Simulation summary

TlGaSeTe (P4mm, no. 99), at 8 GPa by SCAN → density of states within about 0.2 eV of the Fermi level 0.359 states/eV per atom, mean Fermi velocity 9.289 10⁵ m/s
W$_3$AlC$_2$ (P6$_3$/mmc, no. 194) by PET-OMat-S (machine-learned potential) → lowest optical phonon at the zone centre (negative if imaginary) 37.07 cm⁻¹
trigonal Mg$_3$Sb$_2$, -3% equibiaxial strain in (10$\bar{1}$0) by PW91 (remark: without LO-TO splitting) → highest zone-center phonon 262 cm⁻¹
ordered Sn$_{0.5}$Ge$_{0.5}$O (P4/nmm, no. 129), -1.5% equibiaxial strain in (001) by rev-vdW-DF2 → volume 15.7 Å³ per atom
Li$_2$AgCl$_3$ (Immm, no. 71) by PBEsol → transverse speed of sound in a polycrystal 2.103 km/s, elastic Debye temperature 268.2 K
Cu$_2$InGaSe$_4$ (I$\bar{4}$, no. 82) by vdW-DF → volume 26.3 Å³ per atom
SiS2-type BeCl$_2$, +2% equibiaxial strain in (100) by rVV10 (remark: without LO-TO splitting) → highest zone-center phonon 651 cm⁻¹
Co$_2$PtAl (Pmmm, no. 47) by PET-OMat-S (machine-learned potential) → formation energy -0.28 eV per atom
MnFeCoNi (P2/m, no. 10), (001) in-plane biaxial strain of -2.25%, no out-of-plane cell relaxation by MACE-MPA-0 (machine-learned potential) → energy relative to the unstrained cell 13.45 meV/atom, mean in-plane stress, positive in tension -9.398 GPa
wurtzite AlN (P63mc) by r2SCAN → volume 10.4 Å³ per atom; vs measured: volume = 10.43 Å³/atom (diffraction)
LaLuO$_3$ (P3m1, no. 156) by PBE (remark: doubtful) → hole mass (harmonic mean over directions) 1.176 m_e
Hf$_2$ZrCN$_2$ (Imm2, no. 44), -1% equibiaxial strain in (001) by PET-OMAD-S (machine-learned potential) → volume 11.6 Å³ per atom
Ga$_2$Al$_3$PSb$_4$ (R3m, no. 160) by PBEsol → volume 27.1 Å³ per atom
Sr2PdO3 (Immm), +3.6% biaxial strain in the (001) plane by PBE → lattice constant a 3.715 Å, lattice constant b 4.178 Å, lattice constant c 12.69 Å, density 5.561 g/cm³, mean distance to the nearest neighbour 2.183 Å, shortest distance from Sr to its first shell of neighbours 2.434 Å; vs measured: Sr2PdO3 (Immm): a = 3.531 Å (295 K, powder X-ray diffraction, on the paper's own axes); unstrained Sr2PdO3 (Immm): density = 6.06 g/cm³ (X-ray density, X-ray powder diffraction)
RbCd$_4$P$_3$ (R$\bar{3}$m, no. 166) by PBE0 → calculated smallest direct gap 1.212 eV
double perovskite La$_2$CrFeO$_6$ (R$\bar{3}$, no. 148), uniaxially strained by +1.5% along [1$\bar{1}$00] by MACE-MPA-0+D3(BJ) (machine-learned potential) → energy relative to the unstrained cell 1.100 meV/atom, uniaxial stress, positive in tension 3.246 GPa